First-principles data

MoPt2Se6 [#12] by HSE06 => net magnetization 0.2 μB per atom
MnFe2Sn [#123] by TASK => net magnetization 1.1 μB per atom [experimental value: MnFe2Sn (P63/mmc): saturation moment per atom = 1.468 μB (polycrystal, 10 K)]